Calculated properties

Compound & Space group & System & Functional & Remark & Result & observed \\
\hline
LaRbSe₂ & #166 & - & GW (G0W0 from PBEsol) & - & calculated band gap 3.2 eV & - \\
Ga₅NiU & #123 & - & HSE06 & not the ground state; doubtful & magnetic moment per atom 0.3 μ_B/atom & - \\
TiTaSi₃C₅ & #8 & -2% [001] uniaxial strain & r2SCAN & - & volume per atom 12 Å3/atom & - \\
A15 SnNb₃ & - & biaxial ε_∥ = -1%, (110) plane & r2SCAN & - & volume per atom 19 Å3/atom & unstrained SnNb3 (Pm-3n): volume = 18.49 Å³/atom (diffraction) \\
CuNi₂Ir₃ & #156 & - & vdW-DF & - & density of states N(E) averaged over approximately E_F ± 0.2 eV 1.380 states/eV per atom & - \\
tetragonal WNiSr₂O₆ & - & +2% strain along the [001] axis, no transverse cell relaxation & HSEsol & - & magnetic moment per atom 0.2 μ_B/atom & - \\
Cu₂Au₇ & #12 & - & EAM (force field) & - & volume per atom 16 Å3/atom & - \\
Ti₂CuTe₄ & #12 & - & r2SCAN & - & density of states N(E) averaged over approximately E_F ± 0.2 eV 0.724 states/eV per atom; G_H 27.89 GPa; VRH-averaged elastic modulus E 71.53 GPa; Poisson's ratio ν_H in the Hill approximation 0.282; aggregate compressional wave velocity V_P 3.747 km/s; polycrystalline transverse sound velocity 2.063 km/s & - \\
Na2UO4 & Pbam & +4.5% shear strain between [010] and [100] & HSE06 & - & calculated band gap 3.9 eV & - \\
ordered GaAs₀.₄P₀.₆ & #119 & - & HSE06 & - & calculated min. direct gap 2.086 eV & GaAs0.4P0.6 (alloy, F-43m): smallest direct gap = 2.16 eV (polycrystal, 1e+17 carriers per cm³, 300 K, electroreflectance) \\
CoLa₂MgC & #123 & - & PBEsol & - & bulk modulus B 81 GPa & - \\
Co2B & I4/mcm & - & r2SCAN & - & heat of formation -0.2 eV atom⁻¹ & - \\
SnTe & #194 & starting from the wurtzite structure & OFR2 & doubtful: it includes the strain energy of another functional's geometry & ΔE relative to the NiAs-type structure 109.5 meV/atom & - \\
MnBa₂O₃ & #164 & under an applied pressure of 4 GPa & optB86b-vdW & - & largest atomic spin magnetic moment 4.426 μB & - \\
ZnTi₂N MAX phase & - & biaxial ε_∥ = -1%, (0001) plane & PBEsol & - & density of states N(E) averaged over approximately E_F ± 0.2 eV 0.575 states/eV per atom; energy relative to the unstrained structure 2.728 meV/atom; mean in-plane normal stress in the tension-positive convention -3.051 GPa & - \\
LiKRbP & #11 & - & LDA & - & effective mass of electrons 0.17 m_e & - \\
GaNiV₄C₂ & #187 & - & SevenNet-0 (machine-learned potential) & without LO-TO splitting & top zone-centre optical mode 526 cm⁻¹ & - \\
C₁₄H₁₆Cl₂N₂O₆ & #2 & under an applied pressure of 4 GPa & B1WC & - & calculated band gap 2.4 eV & - \\
C18H8N4O2 & C2/m & at 2 GPa & r²SCAN+D3(BJ) & without LO-TO splitting & top zone-centre optical mode 3206 cm⁻¹ & - \\
C2H6Br2SSe & P21/c & - & r²SCAN+D3(BJ) & - & lowest zone-center optical phonon frequency (negative if imaginary) 13.94 cm⁻¹ & - \\
Sc₅SiSeS₃ & #8 & biaxial ε_∥ = -1.2%, (010) plane & HSE06 & - & calculated band gap 0.0 eV & - \\
SnZn₄Cu₅ & #123 & - & r2SCAN & - & lattice parameter a 3.012 Å; cell parameter along the c axis 14.97 Å; density 8.535 g/cc; average distance from each atom to its closest neighbor 2.569 Å & - \\
CoNi4 & I4/m & - & r2SCAN & - & volume per atom 11 Å3/atom & - \\
ordered AgAlSTe₀.₅Se₀.₅ & #1 & P1-ordered, unlike-pair fraction 50% & HSE06 & - & density 4.601 g/cc; average distance from each atom to its closest neighbor 2.368 Å; lattice parameter a 7.006 Å; unit cell dimension b 7.266 Å; cell parameter along the c axis 8.083 Å & - \\
Sn₄Ag₂Au & #12 & - & PBEsol & - & lowest zone-center optical phonon frequency (negative if imaginary) 40.75 cm⁻¹ & - \\
NiCoSc₆ & #65 & - & r2SCAN & doubtful: it includes the strain energy of another functional's geometry & energy per atom referenced to the I4/mmm atomic arrangement -50.77 meV/atom & - \\
V2AlC MAX phase & P63/mmc & -0.8% biaxial strain in the (11-20) plane & r2SCAN & - & strain component in the direction normal to (11-20) 0.475 % & - \\
Lu₅Se₄O & #139 & - & PBEsol & without LO-TO splitting & top zone-centre optical mode 445 cm⁻¹ & - \\
O3-type CoNaO₂ & - & -0.5% [1-100] uniaxial strain & PBEsol & - & lattice parameter a 2.881 Å; cell parameter along the c axis 15.40 Å; density 5.112 g/cc; average distance from each atom to its closest neighbor 2.018 Å; minimum first-shell coordination distance d_min of Co 1.921 Å; longest Co bond length in the first coordination shell 1.925 Å & unstrained CoNaO2 (O3-type layered, R-3m): a = 2.886, c = 15.587 Å (300 K, hexagonal setting, synchrotron powder XRD) \\
Al₂Fe₃ & #43 & - & MEAM (force field) & - & volume per atom 13 Å3/atom & - \\
CuCN & P6mm & +2.4% biaxial strain in the (11-20) plane, other dimensions held & TPSS & - & calculated min. direct gap 1.787 eV & - \\
Sn₂Te₃ & #166 & +3% biaxial strain parallel to (0001), zero out-of-plane strain & HSE06 & - & density of states N(E) averaged over approximately E_F ± 0.2 eV 0.281 states/eV per atom & - \\